DFT results

Experimentally, Cd2ZnSe3 (alloy, P63mc) has a thermal conductivity of 2.449 W/(m K) (295 K, photopyroelectric diffusivity and effusivity). Boltzmann equation in r²SCAN+rVV10 predicts that Cd2ZnSe3 [Imm2] has an off-diagonal share of the lattice thermal conductivity at 300 K from r2SCAN Boltzmann transport of 1.90 %, a ratio of maximum to minimum directional lattice thermal conductivity at 300 K from the Boltzmann transport equation with the r2SCAN functional of 1.15, a minimum principal component of κ<sub>ph</sub>(300 K) from the BTE at the r²SCAN level of 4.81 W m⁻¹ K⁻¹, a mean relative spectral width of the phonon modes at 300 K from Boltzmann transport theory at the r²SCAN level of 2.33 % and a BTE-calculated mean phonon thermal conductivity κ<sub>ph</sub> at 300 K using the r²SCAN functional of 5.14 W m⁻¹ K⁻¹. Boltzmann equation in r²SCAN gives RbBSe3 [P21/c] an off-diagonal share of the lattice thermal conductivity at 300 K from r2SCAN Boltzmann transport of 20.00 %, a ratio of maximum to minimum directional lattice thermal conductivity at 300 K from the Boltzmann transport equation with the r2SCAN functional of 2.74, a minimum principal component of κ<sub>ph</sub>(300 K) from the BTE at the r²SCAN level of 0.31 W m⁻¹ K⁻¹, a mean relative spectral width of the phonon modes at 300 K from Boltzmann transport theory at the r²SCAN level of 3.70 % and an average lattice thermal conductivity at 300 K (r2SCAN) of 0.50 W m⁻¹ K⁻¹. Boltzmann equation in r²SCAN predicts that SrZnO<sub>2</sub> [Pnma] has an off-diagonal share of the lattice thermal conductivity at 300 K from r2SCAN Boltzmann transport of 6.28 %, a ratio of maximum to minimum directional lattice thermal conductivity at 300 K from the Boltzmann transport equation with the r2SCAN functional of 1.67, a minimum principal component of κ<sub>ph</sub>(300 K) from the BTE at the r²SCAN level of 3.90 W m⁻¹ K⁻¹, a mean relative spectral width of the phonon modes at 300 K from Boltzmann transport theory at the r²SCAN level of 2.70 % and an average lattice thermal conductivity at 300 K (r2SCAN) of 5.2 W m⁻¹ K⁻¹. Boltzmann equation in r²SCAN predicts that kotoite-type Mg<sub>3</sub>(BO<sub>3</sub>)<sub>2</sub> has an off-diagonal share of the lattice thermal conductivity at 300 K from r2SCAN Boltzmann transport of 4.05 %, a lattice thermal conductivity anisotropy κ<sub>max</sub>/κ<sub>min</sub> at 300 K (r2SCAN) of 1.32, a lattice thermal conductivity along the least conductive direction at 300 K (r2SCAN) of 10.36 W m⁻¹ K⁻¹, a mean fractional phonon linewidth ⟨Γ/ω⟩ at T = 300 K from r²SCAN of 1.2 % and a BTE-calculated mean phonon thermal conductivity κ<sub>ph</sub> at 300 K using the r²SCAN functional of 12.04 W m⁻¹ K⁻¹.